Q: What does DFT (PBE) give for In2PSb (P3m1)?
A: The bulk modulus B0 is 45 GPa.

Q: What does SevenNet-l3i5 (machine-learned potential) give for the (010) surface of Ba2BiTaO6 (C2/m) (9.0 Å film)?
A: The surface formation energy is 0.7 J/m².

Task: estimate the rev-vdW-DF2 result for the (100) surface of NbAs (I41md) (3.4 Å film) (remark: doubtful: it includes the strain energy of another functional's geometry).
Answer: surface formation energy 1.9 J/m²

Task: estimate the DFT (PBE) result for cubic ZnIn2S4 (Fd-3m).
Answer: lattice parameter along the a axis 10.74 Å
Experiment gives ZnIn2S4 (Fd-3m) a = 10.59 Å (spinel, prepared at 40 kbar and 670 K, quenched).

Q: What does DFT-LDA give for Ga_Cd in ordered Cd0.5Hg0.5S (P-4m2, #115) (1 in 8)?
A: The energy of substitution is 0.1 eV.

Task: estimate the optB88-vdW result for a (100)-oriented surface of tin antimonide (SnSb) (I-4m2, #119) (9.1 Å film).
Answer: average DOS within approximately ±0.2 eV of the Fermi level 0.455 states/eV per atom

Q: What does DFT (PBEsol) give for LaScTaNbO8 (I-4, #82)?
A: The hole conductivity effective mass (directional harmonic mean) is 1.730 m₀.

Q: What does rSCAN give for Mg3As2 (P42/nmc)?
A: The calculated widest band gap in the vicinity of the Fermi level is 1.679 eV and the calculated E_gap (HOMO-LUMO) is 1.679 eV.
In experiments on Mg3As2 (cubic, Ia-3), the band gap is 2.6 eV.

Task: estimate the DFT (PBE) result for ordered Si0.75Ge0.25O2 (C2/m, #12).
Answer: calculated energy band gap 3.4 eV

Task: estimate the DFT (PBEsol) result for neutral La_Nb (site 2 of 2) in LaYNb2O8 (C2, #5) (24-atom cell).
Answer: net spin magnetization integrated over the cell 2 μ_B and largest atomic spin magnetic moment 0.346 μ_B

Q: What does HSE06@PBE give for a (110)-oriented surface of KNaSe (F-43m, #216) (5.2 Å film)?
A: The ionization potential is 4.3 eV.

Q: What does DFT (PBEsol) give for a (10-10)-oriented surface of TiMoN2 (P-3m1, #164) (9.8 Å film)?
A: The average DOS within approximately ±0.2 eV of the Fermi level is 0.445 states/eV per atom.

Task: estimate the DFT (PBEsol) result for F_O in sinoite (disilicon dinitride oxide) (1 in 6).
Answer: net spin magnetization integrated over the cell 0.943 μ_B and largest atomic spin magnetic moment 0.137 μ_B

Task: estimate the PBE+D3(BJ) result for a 2D sheet of ε-indium monoselenide (1 layer).
Answer: hole conductivity effective mass (directional harmonic mean) 3.567 m₀

Q: What does DFT (PBEsol) give for Mg2YLu3 (C2, #5)?
A: The volume is 27 Å3/atom.

Task: estimate the RPBE result for Pb2SnSe3 (Immm, #71) (remark: doubtful: the gap is so narrow that the bands may be crossed or inverted).
Answer: calculated minimum direct band gap 0.088 eV
Measurements on Pb2SnSe3 (alloy, Fm-3m) find a band gap of 0.1 eV (film, doped, 2 K, infrared Landau-level magneto-spectroscopy).

Task: estimate the DFT (r2SCAN) result for In substituting for Al (4-fold site) in Al2NP (R3m) (1 in 14) (remark: doubtful: it includes the strain energy of another functional's geometry).
Answer: energy of substitution 2.3 eV

Task: estimate the DFT (PBE) result for a (100)-oriented surface of LaAl4 (I4/mmm, #139) (8.7 Å film) (remark: doubtful).
Answer: average DOS within approximately ±0.2 eV of the Fermi level 0.441 states/eV per atom

Task: estimate the PBE+D3(BJ) result for a 2D sheet of alpha-titanium tribromide (2 layers).
Answer: E_vac − EF 5.0 eV

Task: estimate the HSE06@PBE result for a (10-10)-oriented surface of silica (SiO2) (R32, #155) (9.3 Å film).
Answer: calculated energy band gap 5.6 eV
Measurements on bulk SiO2 (phase not stated) find a band gap of 9.0 eV (indirect).

Q: What does DFT (PBE) give for a (100)-oriented surface of Co3Ag (I4/mmm, #139) (7.4 Å film)?
A: The E_vac − EF is 4.5 eV.

Q: What does DFT-LDA give for a 2D sheet of arsenic triiodide (AsI3) (P-31m, #162) (4 layers)?
A: The E_vac − E_CBM is 4.4 eV.

Task: estimate the DFT (r2SCAN) result for a neutral O vacancy in IrO2 (P42/mnm) (24-atom cell, O-rich).
Answer: defect formation enthalpy ΔHf 3.7 eV

Q: What does DFT (PBE) give for MgIn2TiN4 (P-6m2, #187)?
A: The hole conductivity effective mass (directional harmonic mean) is 0.363 m₀.